DFT results

Formula; Symmetry; System; Functional; Volume [Å³/atom]; experiment
rhombohedral BiO3Sc; R3c; -; DFT (PBE); 14.1; BiO3Sc (C2): volume = 13.73 Å³/atom (diffraction)
ceria (CeO2); Fm-3m; under uniaxial strain of +1% in the [110] direction; PBE+D3(BJ); 13.5; unstrained CeO2 (Fm-3m): volume = 13.19 Å³/atom (295 K, diffraction)